At the PBE0@PBE level, vacancy-ordered double perovskite cesium tellurium iodide (under +3.6% shear between [110] and [001]) shows a computed energy gap of 2.41 eV. Experimentally, unstrained Cs2TeI6 (Fm-3m) has an optical gap of 1.52 eV (optical).
According to r2SCAN, wurtz-stannite Li$_{2}$CdSnS$_{4}$ has a volume of 22.8 Å³ per atom. In experiments on it, the volume is 22.48 Å³/atom (296 K, diffraction).
At the LDA level, ordered Cd$_{0.5}$Zn$_{0.5}$S$_{0.5}$Se$_{0.5}$ (P3m1) (-1.2% strain applied along the [0001] axis) shows a computed energy gap of 1.14 eV. In experiments on Cd0.5Zn0.5S0.5Se0.5 (wurtzite, P63mc), the band gap is 2.45 eV (film, 300 K, optical transmission).
At the rev-vdW-DF2+U level, cesium copper trichloride (P6$_{3}$/mmc) shows a magnetization M of 0.20 μ_B/atom.